[DFT-PBEsol] CuAlSeTe (Cc), Te-site Sb (SbTe), 1 out of 8: computed widest gap near the Fermi level = 0.939 eV, computed gap between filled and empty levels = 0.000 eV
[HISS] In7NAs6 (R3m), neutral vacant In site (VIn) (site 2 of 7), cell size N_atoms = 42 (remark: doubtful: the cell isn't fully relaxed): computed widest gap near the Fermi level = 0.560 eV, computed gap between filled and empty levels = 0.560 eV, net spin moment of the cell = 3 μB, largest spin moment on one atom = 0.810 μB
[r²SCAN+D4] In6AlPAs6 (Imm2), As-site Si (SiAs) (site 3 of 3), 1 out of 12 (remark: doubtful): computed widest gap near the Fermi level = 0.275 eV
[DFT-HSE06] Sr2H2BrI (P4mm), neutral Br self-interstitial (Br_{i}), cell size N_atoms = 24: computed widest gap near the Fermi level = 2.633 eV, computed gap between filled and empty levels = 1.551 eV, net spin moment of the cell = 1 μB, largest spin moment on one atom = 0.056 μB
[TM] barium hafnium sulfide (Ba5Hf4S13) (I4/mmm), Ba-site Ca (CaBa) (site 2 of 3), 1 out of 10: computed widest gap near the Fermi level = 0.719 eV, computed gap between filled and empty levels = 0.719 eV
[DFT-HSE06] pyrite-type SnO2 (Pa-3), Sn-site Li (LiSn), 1 out of 16: computed widest gap near the Fermi level = 1.185 eV, computed gap between filled and empty levels = 0.451 eV, net spin moment of the cell = 3 μB, largest spin moment on one atom = 0.431 μB; vs experimental value: undoped SnO2 (tetragonal, P42/mnm): band gap = 3.54 eV (300 K)
[B1WC] Mg2ZnSSe2 (Cmc21): computed widest gap near the Fermi level = 3.441 eV, computed gap between filled and empty levels = 3.441 eV
[DFT-HSE06] wolframite-type MgMoO4 (P2/c), Mg-site Si (SiMg), with 25% silicon: computed widest gap near the Fermi level = 1.926 eV, computed gap between filled and empty levels = 1.540 eV, net spin moment of the cell = 2 μB; vs experimental value: MgMoO4 (C2/m): optical gap = 4.97 eV (the energy at which the edge's Urbach tails converge, from 100 to 500 K, by optical absorption, on a single crystal)
[DFT-HSE06] barium lanthanum manganese sulfide (BaLa2MnS5) (I4/mcm), La-site Lu (LuLa), 1 out of 8 (remark: not the ground state): computed widest gap near the Fermi level = 1.710 eV, computed gap between filled and empty levels = 1.710 eV, net spin moment of the cell = 20 μB, largest spin moment on one atom = 4.194 μB
[DFT-r2SCAN] InFeB2O6 (R-3), Mg substituting for In, 1 in 7 (remark: not the ground state): computed widest gap near the Fermi level = 1.621 eV, computed gap between filled and empty levels = 0.000 eV
[CAM-B3LYP+SOC] ordered W0.25Mo0.75Se0.5Te1.5 (Cm), neutral Se on the Te site (SeTe) (site 4 of 6), cell size N_atoms = 24 (remark: doubtful: the k-mesh, or the interpolation on it, may be too coarse): computed widest gap near the Fermi level = 1.963 eV, computed gap between filled and empty levels = 1.963 eV
[DFT-HSE06] molybdite (MoO3), Mo-site Pd (PdMo), with 25% palladium: computed widest gap near the Fermi level = 0.525 eV, computed gap between filled and empty levels = 0.525 eV, net spin moment of the cell = 2 μB, largest spin moment on one atom = 0.826 μB; vs experimental value: undoped MoO3 (orthorhombic alpha-MoO3, Pnma): band gap = 3.2 eV
[DFT-HSE06] magnesium cadmium mercury telluride (MgCd3Hg2Te6) (P3m1): computed widest gap near the Fermi level = 0.852 eV, computed gap between filled and empty levels = 0.852 eV
[HISS] Cd4Zn3SeS6 (C2), far configuration: computed widest gap near the Fermi level = 2.695 eV, computed gap between filled and empty levels = 2.695 eV
[DFT-HSE06] Ba3NiN2O (P4/mmm), O-site Cl (ClO), 1 out of 4 (remark: doubtful: the moment doesn't fit the electron count, so bands are partly filled on this k-mesh): computed widest gap near the Fermi level = 1.238 eV, computed gap between filled and empty levels = 0.000 eV, net spin moment of the cell = 8 μB, largest spin moment on one atom = 1.250 μB
[DD-PBE0] cubic perovskite TlMnCl3 (Pm-3m), Br substituting for Cl, 1 in 18: computed widest gap near the Fermi level = 5.215 eV, computed gap between filled and empty levels = 5.215 eV, net spin moment of the cell = 0.000 μB, largest spin moment on one atom = 4.565 μB
[DFT-HSE06] NaBeP (P-6m2), Al substituting for Be, 1 in 12: computed widest gap near the Fermi level = 1.028 eV, computed gap between filled and empty levels = 0.000 eV
[r²SCAN0] tetradymite-type Sb2SeTe2 (R-3m), Ti substituting for Sb, 1 in 14 (remark: doubtful): computed widest gap near the Fermi level = 0.762 eV, computed gap between filled and empty levels = 0.762 eV, net spin moment of the cell = 1 μB; vs experimental value: undoped Sb2SeTe2 (R-3m): band gap = 0.34 eV (296 K, optical transmission)
[DFT-HSE06] ordered CdS0.625Se0.125Te0.25 (Pmm2), Te-site P (PTe), 1 out of 4 (remark: doubtful): computed widest gap near the Fermi level = 0.856 eV, net spin moment of the cell = 1 μB
[DFT-HSE06] beta-BeO, Be-site Ge (GeBe), 1 out of 16: computed widest gap near the Fermi level = 4.612 eV, computed gap between filled and empty levels = 4.612 eV; vs experimental value: undoped BeO (P63mc): band gap = 10.59 eV (ground-state structure, not zinc-blende)
[DFT-HSE06] barium strontium oxide (Ba2SrO3) (Fddd), O-site Cl (ClO) (site 1 of 2), 1 out of 12: computed widest gap near the Fermi level = 3.435 eV, computed gap between filled and empty levels = 0.000 eV
[DD-r²SCANH] Ag6Mo2O7F3Cl (P3m1): computed widest gap near the Fermi level = 3.873 eV, computed gap between filled and empty levels = 3.873 eV
[HSE03] wurtzite MgSe: computed widest gap near the Fermi level = 3.440 eV, computed gap between filled and empty levels = 3.440 eV; vs experimental value: MgSe (zincblende, F-43m): band gap = 4.0 eV
[r²SCAN50] silver aluminum tin telluride (AgAlSnTe4) (I-4), neutral vacant Te site (VTe), cell size N_atoms = 35: computed widest gap near the Fermi level = 3.084 eV, computed gap between filled and empty levels = 3.084 eV
[GW (G0W0 from r²SCAN)] platinum sulfide (PtS2) (Fd-3m), neutral vacant S site (VS), cell size N_atoms = 24: computed widest gap near the Fermi level = 1.094 eV, computed gap between filled and empty levels = 1.094 eV; vs experimental value: undoped PtS2 (P-3m1): band gap = 0.95 eV (layer-type structure)
[DFT-HSE06] sodium gold oxide (Na3AuO2) (P42/mnm), Au-site Mg (MgAu), 1 out of 8: computed widest gap near the Fermi level = 1.739 eV, computed gap between filled and empty levels = 0.645 eV, net spin moment of the cell = 1 μB, largest spin moment on one atom = 0.028 μB
[HSEsol+SOC] KLiCd3O4 (Cm), Hg substituting for Cd (site 2 of 3), 11.1% Hg: computed widest gap near the Fermi level = 1.930 eV, computed gap between filled and empty levels = 1.930 eV
[PBEsol0] barium zirconium tin oxide (Ba2ZrSnO6) (Fm-3m): computed widest gap near the Fermi level = 6.560 eV, computed gap between filled and empty levels = 6.560 eV; vs experimental value: BaZr0.5Sn0.5O3 (alloy, Pm-3m): band gap = 4.2 eV (UV-vis diffuse reflectance at room temperature)
[DFT-HSE06] magnesium beryllium cadmium sulfide (Mg2BeCdS4) (R3m): computed widest gap near the Fermi level = 3.232 eV, computed gap between filled and empty levels = 3.232 eV
[DD-r²SCANH] KGeTaS5 (P-1), Ta-site Mo (MoTa), 1 out of 6 (remark: doubtful): computed widest gap near the Fermi level = 1.338 eV
[DSH] tetragonal BaWO4: computed widest gap near the Fermi level = 8.066 eV, computed gap between filled and empty levels = 8.066 eV
[r²SCAN+rVV10] iron vanadium oxide (FeVO4) (Pnc2), Fe-site Pb (Pb_{Fe}), 1 out of 4 (remark: not the ground state): computed widest gap near the Fermi level = 0.661 eV, computed gap between filled and empty levels = 0.000 eV; vs experimental value: undoped FeVO4 (P-1): optical gap = 2.1 eV